DFT results

At the bond-order (force field) level, monoclinic Cd2ZnTe3 [Cc, no. 9] shows an energy relative to the ordered Imm2 structure of 0.533 meV/atom.
According to DFT-PBE, a two-dimensional (2D) nanosheet of MnTe (remark: not the ground state) has an average nearest-neighbour interatomic distance of 2.562 angstrom, an out-of-plane distance between the outermost atoms of 3.528 angstrom, a lattice constant a of 3.716 angstrom and an average distance from the Mn site to its 8 nearest neighbors of 2.595 angstrom.
According to DFT-PBE, tetragonal Au2CuAl [I-4m2, no. 119] has a density of electronic states g(E) within roughly 0.2 eV on either side of the Fermi level of 0.256 states/eV per atom and an average Fermi velocity of 9.360 10⁵ m/s.
At the DFT-PBE level, orthorhombic PtCu [Amm2, no. 38] shows a density of electronic states g(E) within roughly 0.2 eV on either side of the Fermi level of 0.865 states/eV per atom and an average Fermi velocity of 4.349 10⁵ m/s.
At the SevenNet-0 (machine-learned potential) level, cubic ScRuZn2 [Fm-3m, no. 225] shows a C11 of 90.86 GPa, a C12 of 102.2 GPa and a C44 of 17.84 GPa.
According to DFT-PBE, rhombohedral PbSn3S4 [R-3m, no. 166] has a lattice constant a of 4.162 angstrom, a c-axis length of 40.79 angstrom, a mass density of 5.630 g cm⁻³, an average nearest-neighbour interatomic distance of 2.934 angstrom, a smallest first-neighbour distance of lead of 2.990 angstrom and a maximum distance from Pb to its first-shell neighbors of 2.990 angstrom.
At the r2SCAN+D3(BJ) level, tetragonal TiWO5 [I4mm, no. 107] shows a theoretical lowest direct band-gap energy E_dir of 1.094 eV.
At the SevenNet-0 (machine-learned potential) level, Nb2Se5 [I4/mmm] shows a C44 of 7.36 GPa.
According to DFT (r2SCAN), hexagonal HfMo2N3 [P63/mmc, no. 194] (remark: doubtful: it includes the strain energy of another functional's geometry) has a ΔHf of -0.8 eV atom⁻¹.
According to DFT (LDA), cubic Y3InN4 [Pm-3m, no. 221] has a cell volume per atom of 14 A^3/atom.
At the PET-OMAD-S (machine-learned potential) level, orthorhombic Pb2SnSe3 [Cmcm, no. 63] shows an energy relative to the ordered P2/m structure of -0.628 meV/atom.
At the HSE06@PBE level, monoclinic AgGaSeTe [Cc, no. 9] (-1.2% biaxial strain in the (001) plane) shows a theoretical lowest direct band-gap energy E_dir of 1.169 eV.
Experiment gives CrCl3 (R-3) an ordered moment of 2.86 μB (for Cr, at 5.5 K, by neutron diffraction, on a single crystal). According to DFT (r2SCAN), rhombohedral CrCl3 has a max. atomic spin moment ms of 2.776 μB.
At the DFT-PBE level, monoclinic ordered W0.5Mo0.5N [C2/m, no. 12] shows a density of electronic states g(E) within roughly 0.4 eV on either side of the Fermi level of 0.442 states/eV per atom.
At the DFT-PBE level, orthorhombic ScGeSbSe4 [Cmme, no. 67] shows a theoretical VBM–CBM gap of 0.0 eV.
When unstrained LaAlO3 (R-3c) is measured, the band gap is 5.6 eV (single crystal, optical measurement). At the GW (G₀W₀@PBE) level, cubic LaAlO3 [Pm-3m, no. 221] (-0.8% uniaxial strain along [111]) shows a theoretical lowest direct band-gap energy E_dir of 4.909 eV.
In experiments on LiTaO3 (R3c), the smallest direct gap is 4.9 eV (298 K). According to DFT-PBE, paraelectric LiTaO3 has a theoretical lowest direct band-gap energy E_dir of 3.280 eV.
At the RPBE level, rhombohedral MoFe3Ge4 [R3, no. 146] shows a magnetic moment per atom of 0.6 Bohr magnetons per atom.
At the r2SCAN+D3(BJ) level, tetragonal CaH2 [P42/mnm, no. 136] (at 16 GPa) shows a theoretical VBM–CBM gap of 1.9 eV.
According to GLLB-SC, monoclinic GeSiN2O [Cm, no. 8] (-1% biaxial strain in the (001) plane) has a conduction-band effective mass of 0.46 m_e.
According to rigid-ion Morse (force field), monoclinic CoNiO2 [P2/m, no. 10] (+0.8% biaxial strain in the (100) plane) has a cell volume per atom of 9 A^3/atom.
According to SevenNet-0 (machine-learned potential), LaZn [Pm-3m] (on the lattice of YZn) has a polycrystalline P-wave velocity of 3.674 km s⁻¹, a polycrystalline shear wave velocity of 1.542 km s⁻¹ and an elastic-constant Debye temperature TD of 182.7 K.
At the DFT (LDA) level, tetragonal Li6O2ClBr [P4/mmm, no. 123] (+1% biaxial strain in the (001) plane) shows a minimum optical phonon frequency ω_min at the Γ point (imaginary modes negative) of 113.8 cm⁻¹.
Experiment gives unstrained SnO2 (P42/mnm) a volume of 11.91 Å³/atom (diffraction). At the rigid-ion Morse (force field) level, rutile SnO2 [P42/mnm, no. 136] (+0.8% biaxial strain in the (001) plane) shows a cell volume per atom of 12 A^3/atom.